Simulation summary

Crystal; Space group; System; Theory; Remark; Result; expt.
TlNbCGe; R3m; -; DFT-PBE; -; calculated VBM–CBM gap 0.00 eV; -
MnCuTe2; P-3m1, no. 164; strained +3% in shear between [11-20] and [0001]; DFT-PBE; -; calculated VBM–CBM gap 0.00 eV; -
IrCo2NiAl4; Pmmm; -2.25% biaxial strain in the (001) plane, other dimensions held; DFT-PBE; -; net magnetic moment μ 0.05 Bohr magnetons per atom; -
CoPt2Ni; P3m1, no. 156; -; DFT (r2SCAN); -; cell volume per atom 13.4 Å³ per atom; -
InGaP2; P3m1, no. 156; -; DFT-PBEsol; -; formation enthalpy -0.26 eV per atom; -
Pb3Zr2TiO9; Amm2, no. 38; -0.5% biaxial strain parallel to (001); SevenNet-l3i5+D3(BJ) (machine-learned potential); -; cell volume per atom 14.0 Å³ per atom; -
Zn4Se3Te; Cm, no. 8; -; DFT (LDA); -; cell volume per atom 23.1 Å³ per atom; -
YAg2AlH8; I-4; -; PET-MAD-S 1.6 (machine-learned potential); -; cell volume per atom 10.4 Å³ per atom; -
W2SSeTe2; P3m1, no. 156; P = 1 GPa; DFT (LDA); -; electron effective mass m* 0.42 m_e; -
cubic perovskite PbZrO3; -; -; DFT-PBE; -; cell volume per atom 14.6 Å³ per atom; PbZrO3 (Pbam): volume = 14.27 Å³/atom (100 K, diffraction)
Sb2Se3; -; two-dimensional structure, isotropic in-plane strain of -1%; DFT-PBE; -; VBM depth below vacuum 5.18 eV; -
TaTiSi2; Cmmm, no. 65; -2% biaxial strain parallel to (001); DFT-PBEsol; -; cell volume per atom 14.6 Å³ per atom; -
MgZnO2; P4/mmm, no. 123; under uniaxial strain of -3% in the [110] direction; rigid-ion Morse (force field); -; cell volume per atom 9.2 Å³ per atom; -
Au3Ag2Sn; C2/m, no. 12; -; DFT (r2SCAN); -; N(E) within ~0.2 eV of E_F 0.233 states/eV per atom; -
Mg3Ru2; P4132, no. 213; (001) plane strained biaxially by +1%, remaining dimensions unchanged; DFT-PBE; -; "N(E) within ~0.4 eV of E_F 0.540 states/eV per atom; energy difference ΔE with respect to the unstrained lattice 2.331 meV atom⁻¹; average in-plane stress (tensile positive) 2.291 GPa"; -
Cd3STe2; Cm, no. 8; +2.4% biaxial strain parallel to (001); HSE06@PBE; -; calculated minimum direct energy gap 0.807 eV; -
Mg4Te3Se; P-43m, no. 215; -; DFT-PBE; -; cell volume per atom 32.4 Å³ per atom; -
rocksalt TaC; Fm-3m, no. 225; -1.6% biaxial strain parallel to (001); DFT-PBE; -; "N(E) within ~0.2 eV of E_F 0.311 states/eV per atom; average v_F 9.611 10⁵ m/s; average in-plane stress (tensile positive) -13.62 GPa"; -
WNi; P4/mmm, no. 123; -1.2% biaxial strain parallel to (001); DFT-PBE; doubtful: the average over energy may be far from the value at the Fermi level itself, and can even change the other way; N(E) within ~0.2 eV of E_F 0.973 states/eV per atom; -
HfTiSe4; -; two-dimensional structure; revPBE; -; WF 5.20 eV; -
Pb2TiSnO6; Pmm2; +1.5% biaxial strain in the (001) plane, other dimensions held; DFT-PBEsol; -; "hole effective mass (harmonic mean over directions) 0.620 m_e; energy difference ΔE with respect to the unstrained lattice 5.501 meV atom⁻¹; average in-plane stress (tensile positive) 4.731 GPa"; -
In3GaN3As; P3m1, no. 156; (11-20) plane strained biaxially by +2%, remaining dimensions unchanged; GFN1-xTB (tight binding); -; "energy difference ΔE with respect to the unstrained lattice 7.328 meV atom⁻¹; average in-plane stress (tensile positive) 3.099 GPa"; -
CsAlMo2O8; P-3m1, no. 164; P = 1.5 GPa; DFT-PBEsol; -; cell volume per atom 17.0 Å³ per atom; CsAlMo2O8 (P-3m1) at ambient pressure: volume = 17.87 Å³/atom (diffraction)
ZrTi3Si4; Pm, no. 6; -; DFT (LDA); -; N(E) within ~0.4 eV of E_F 0.394 states/eV per atom; -
Sn4S3Se5; Cm, no. 8; -; SevenNet-l3i5+D3(BJ) (machine-learned potential); -; formation enthalpy -0.43 eV per atom; -
tetragonal SiS2; I-42d, no. 122; +1.6% biaxial strain parallel to (001); DFT (r2SCAN); -; "energy difference ΔE with respect to the unstrained lattice 0.585 meV atom⁻¹; average in-plane stress (tensile positive) 0.419 GPa"; -
SnGe3Se4; Pm, no. 6; -; rev-vdW-DF2; -; electron effective mass m* 0.23 m_e; -
GaAl2As3; P3m1, no. 156; -; GFN1-xTB (tight binding); without LO-TO splitting; top zone-centre optical mode 349 1/cm; -
ThTc2Si2; I4/mmm, no. 139; +1.6% biaxial strain parallel to (001); DFT-PBEsol; -; "N(E) within ~0.2 eV of E_F 0.914 states/eV per atom; average in-plane stress (tensile positive) 1.369 GPa"; -
TiCoCu2; P4mm, no. 99; -; DFT-PBEsol; -; lowest ω_opt(Γ) (< 0 if imaginary) 157.2 1/cm; -
In6PAs4Sb; Pm; +2% biaxial strain in the (001) plane; DFT (r2SCAN); -; calculated VBM–CBM gap 0.00 eV; -
Mg4Se3Te; P3m1; +1.6% uniaxial strain along [1-100]; HSE06@PBE; -; calculated minimum direct energy gap 2.420 eV; -